Calculated properties

formula  space group  system  method  remark  volume per atom [A^3/atom]  experimental value
simple cubic antimony  -  external pressure of 1.5 GPa  PET-OMat-S (machine-learned potential)  -  28.9  Sb (Pm-3m) at ambient pressure: volume 31.55 Å³/atom (diffraction)
chalcopyrite InGaP2  #122  -1.5% (001) biaxial strain  PET-OMAD-S (machine-learned potential)  -  22.3  -
L12 TaCo3  Pm-3m  at 4.5 GPa  EAM (force field)  -  12.1  TaCo3 (Pm-3m) at ambient pressure: volume 12.36 Å³/atom (diffraction)
GdYGe2  Amm2  -  PET-OMat-S (machine-learned potential)  -  23.5  -
Ba2H3NO6  P-62m  +1.2% biaxial strain in the (0001) plane  PBEsol  -  13.1  unstrained Ba2H3NO6 (P-62m): volume 13.09 Å³/atom (150 K, diffraction)
Ge5Si3  #8  -  PBE  -  22.5  -
WMo3Te8  #25  -  rVV10  -  26.6  -
hexagonal potassium antimonide  -  -  PBEsol  -  41.5  volume 42.02 Å³/atom (diffraction)
Ba2ZrTiO6  #225  -  WC  -  13.6  -
Ga2GeSiO7  Cm  -  SevenNet-l3i5 (machine-learned potential)  doubtful: it relaxed to a cell whose proportions differ from the given one's by over 8%  11.4  -
Mn3CoNi4  #65  +0.8% (001) biaxial strain  PBE  -  12.1  -
Y2InGaO6  #187  external pressure of 8 GPa  PBEsol  -  12.6  -
SnPtS2Se2  #6  -  r2SCAN+D3(BJ)  -  22.2  -
ZrReSe3Te  #156  external pressure of 6 GPa  vdW-DF  -  23.6  -
Sc3BiO6  #146  [0001] axis strained uniaxially by +1%  PBEsol  -  12.6  -
WMoO6  Amm2  -  rev-vdW-DF2  -  12.7  -